Computed values

* TiMo3 (No. 223), Ta_Mo defect, 1 in 24: PBEsol D(E) averaged from about 0.4 eV below to about 0.4 eV above E_F 0.895 states/eV per atom
* LaCuGa3 (No. 107), Ag_Cu defect, 1 in 5: PBEsol lattice parameter a 4.270 Å, c 10.36 Å, ⟨d_NN⟩ (dopant site, 5-fold coordination) 2.544 Å, change in average atomic volume 1.683 %
* marcasite-type RuSb2 (Pnnm), (010) surface, 16.7 Å film: LDA work function Φ 4.80 eV
* ordered Ge0.75Si0.25O2 (No. 65): r²SCANh theoretical maximum bandgap in the neighbourhood of the Fermi energy 3.876 eV, theoretical energy separation between the highest filled and lowest empty states 3.876 eV
* ordered Ga0.2Al0.8P0.6As0.4 (No. 44), (100) surface plane, 4.0 Å film: PBE VBM depth below vacuum 5.78 eV
* ordered GeS0.25Te0.75 (No. 6), Vac_Ge^{0} defect (next to 1 S and 5 Te), 32-atom cell, from the pure elements: AM05 (remark: doubtful: it includes the strain energy of another functional's geometry) E_form 0.63 eV
* ordered Zr0.5Hf0.5N (No. 123): r2SCAN D(E) averaged from about 0.2 eV below to about 0.2 eV above E_F 0.299 states/eV per atom, mean carrier speed at the Fermi energy 10.54 10⁵ m/s
* Sc2In (No. 194): PBEsol theoretical E_gap 0.00 eV
* HfZr2AlC4 (No. 47): PBEsol ΔE_f -0.48 eV atom⁻¹
* ThCd2 (No. 191): PBEsol volume per atom 24.4 Å³/atom
* MgZnO2 (P3m1), neutral O vacancy (site 6 of 6), 36-atom cell, from the pure elements: PBE E_form 4.26 eV
* ordered Hf0.5Zr0.5Si0.5Ge0.5O4 (No. 82), Nb_Zr defect, 1 in 4: PBE (remark: doubtful) largest local spin magnetic moment μ_spin 0.552 μB
* ordered Hf0.25Zr0.75PtGe (No. 215): PET-OMat-S (machine-learned potential) volume per atom 19.8 Å³/atom
* K2Pb2Si2O7 (P-3): PBEsol electron effective mass m* 0.55 m0
* Nb6BC3 (No. 38): r2SCAN calculated density 8.208 g/cm³, average distance from each atom to its closest neighbor 2.323 Å, lattice parameter a 3.226 Å, lattice parameter b 8.818 Å, c 8.596 Å, average B nearest-neighbor distance 2.219 Å
* Sn2SeTe (C2/m), (100) surface, 21.3 Å film: PBEsol average distance from each atom to its closest neighbor 2.944 Å, slab thickness between the outermost nuclei 20.36 Å, shortest nearest-neighbor distance 2.791 Å
* CdZn4S5 (I-4m2), (100) surface, 3.9 Å film: LDA theoretical E_gap 2.65 eV [measured: CdZn4S5 (alloy, F-43m): band gap = 3.25 eV (film, 190 nm, optical absorption)]
* alpha-tin monosulfide (No. 62), Ga_Sn defect, 12.5% Ga: HSEsol (remark: doubtful: the step to a band edge, which was taken from another method's bands, may not hold here) theoretical energy separation between the highest filled and lowest empty states 0.000 eV
* ordered In0.5Ga0.5Se0.125S0.375Te0.5, 2D sheet: LDA (remark: doubtful: it includes the strain energy of another functional's geometry) E_mix (reference: InGaSeTe and InGaSTe sheets of the same type) -0.618 meV atom⁻¹
* ordered Mg0.5Cd0.5 (No. 156), Vac_Cd^{0} defect (site 3 of 3), 24-atom cell: PBE D(E) averaged from about 0.4 eV below to about 0.4 eV above E_F 0.403 states/eV per atom
* Ba6N2SbBi (No. 187), O_N defect, 1 in 6: PBE theoretical maximum bandgap in the neighbourhood of the Fermi energy 0.908 eV, theoretical energy separation between the highest filled and lowest empty states 0.000 eV
* Al2GaN3 (P3m1), Mg substituting for Al (site 1 of 4), 1 in 16: PBEsol substitution energy E_sub 3.21 eV
* sodium niobate (No. 161), (11-20) surface plane, 5.5 Å film: PBE0@PBE VBM depth below vacuum 7.35 eV
* FePt2Ni (No. 47): EAM (force field) (remark: without LO-TO splitting) highest optical phonon frequency at Γ 240 cm^-1